Computed values

MnCoPd2 [Pmmm], (110) surface, 4.4 Å film | PET-OMat-S (machine-learned potential) | surface energy: 1.43 J/m^2
SiGe [C2/m], (001) surface, 6.7 Å film, hydrogen-capped | GGA-PBEsol | computed direct gap E$_{g}$,dir: 1.499 eV
ZnLa2P2Te [P-6m2], (11-20) surface, 9.2 Å film | RPBE | ionization energy: 4.19 eV
SnGe$_{3}$C$_{4}$ [Pm, #6] | PET-OMat-S (machine-learned potential) | volume: 13.7 Å^3/atom
NiB [Cmcm, #63], neutral N interstitial defect, 24-atom host supercell | GGA-PBEsol | mean density of states in a window of roughly ±0.4 eV centred on E$_{F}$: 0.351 states/eV per atom
B1 RbI, neutral I-site vacancy, supercell of 32 atoms, under iodine-rich conditions | PBE+D3(BJ) (remark: doubtful: it includes the strain energy of another functional's geometry) | E$_{form}$: 4.18 eV
AuSn$_{2}$Sb$_{2}$ [Aea2, #41] | r2SCAN+SOC | computed band-gap energy: 0.00 eV
ScVS2Se2 [P3m1], neutral vacant S site (next to 3 Sc), 24-atom supercell, elemental reference states | MACE-MPA-0 (machine-learned potential) (remark: doubtful: it includes the strain energy of another functional's geometry) | E$_{form}$: 0.68 eV
MgNi2Ga [Fm-3m], Mn substituting for Mg, 1 in 8 | SevenNet-l3i5 (machine-learned potential) | substitution energy: 0.19 eV
monoclinic InSe [C2/m], sheet, 1 layer | HSE06@PBE | electron affinity: 3.46 eV; vs measured: InSe (layered, R3m): electron affinity 4.45 eV (few layers)
anatase HfO2 [I41/amd], Nb substituting for Hf, 1 in 10 | TPSS | computed widest DOS gap near the Fermi level E$_{F}$: 3.418 eV | computed highest occupied to lowest unoccupied eigenvalue gap: 0.510 eV; vs measured: undoped HfO2 (phase not stated): band gap 5.8 eV
Al$_{4}$As$_{3}$Sb [R3m, #160], substitutional C impurity at the As site (site 2 of 3), substituted fraction x = 1/12 | MACE-MPA-0 (machine-learned potential) | substitution energy: 2.10 eV
Al$_{6}$As$_{2}$PSb$_{3}$ [P31m, #157] | GGA-PBE | volume: 26.2 Å^3/atom
InGaAlAs3 [Imm2] | GGA-PBEsol | electron effective mass m*: 0.04 m_e
WAs2 [C2/m], neutral As vacancy (6-fold site), 36-atom cell, As-rich | r²SCAN (remark: doubtful: it includes the strain energy of another functional's geometry) | E$_{form}$: 1.39 eV
Ga$_{2}$AsBi [R3m, #160], substitutional Sn impurity at the As site, substituted fraction x = 1/13 | LDA | unit cell dimension a: 4.189 Å | length of lattice vector c: 20.82 Å | ⟨d⟩ from the doped site to its 4 NNs: 2.591 Å | ΔV$_{atom}$/V$_{atom}$: 0.519 %
Bi2As2Se3Te3 [Pm] | PET-OMAD-S+D3(BJ) (machine-learned potential) | compression modulus: 51 GPa
CrB-type CaSi [Cmcm, #63], (100)-oriented surface, 13.5 Å thick layer | GGA-PBE | mean density of states in a window of roughly ±0.2 eV centred on E$_{F}$: 0.513 states/eV per atom
MoReSe3S, sheet | GGA-PBEsol | work function: 4.28 eV
CdHgTe2 [Cm], neutral Te vacancy (site 6 of 6), 36-atom cell, from the pure elements | PBE+D3(BJ) (remark: doubtful: it includes the strain energy of another functional's geometry) | E$_{form}$: 1.58 eV
Li$_{2}$ClI [R$\bar{3}$m, #166], (11$\bar{2}$0)-oriented surface, 4.0 Å thick layer | HSE | computed band-gap energy: 5.36 eV
SnGeTeSe, sheet | GGA-PBE | average nearest-neighbour interatomic distance: 2.698 Å | distance between the outermost atomic planes: 3.081 Å | unit cell dimension a: 6.239 Å | lattice parameter b: 6.265 Å | average bond length from Se to its 3 closest atoms: 2.709 Å | average bond length from Te to its 3 closest atoms: 2.950 Å
GaAlAsSb [P3m1, #156], (11$\bar{2}$0)-oriented surface, 8.3 Å thick layer | HSE | ionization energy: 5.39 eV
rhombohedral LaAlO$_{3}$ [R$\bar{3}$c, #167] | GGA-PBEsol | unit cell dimension a: 5.353 Å | length of lattice vector c: 13.05 Å; vs measured: a = 5.366, c = 13.109 Å (rhombohedral perovskite, single crystal, 300 K, hexagonal setting, single-crystal XRD)